With GGA-PBE, we obtain for BaAl2Se4 (P4/nbm) a formation energy of -1.32 eV per atom. Calculations on ErPdGa2 (Cmcm) with GGA-PBE yield a formation energy of -0.79 eV per atom. With r²SCAN, we obtain for ZrCo4Pt (F-43m) a formation energy of -0.32 eV per atom. With r2SCAN+rVV10, we obtain for tetragonal copper zinc tin sulfide (Cu2ZnSnS4) (I-4) a formation energy of -0.57 eV per atom. Measurements on it find a formation enthalpy of -468 kJ/mol (at 298 K, by reaction calorimetry from simple sulphides). With r²SCAN, we obtain for tetragonal RuLiGe (P4/nmm) a formation energy of -0.25 eV per atom. With r²SCAN, we obtain for tetragonal magnesium silicon arsenide (MgSiAs2) (P-42c) a formation energy of -0.37 eV per atom. Calculations on monoclinic thorium oxydifluoride (ThOF2) (Pm) with r²SCAN yield a formation energy of -4.29 eV per atom. In experiments on ThOF2 (phase not stated), the formation enthalpy is -401 kcal/mol, or -4.35 eV/atom (298 K). With r2SCAN+U+rVV10, we obtain for orthorhombic MnZn3O4 (Pmc21) a formation energy of -1.75 eV per atom.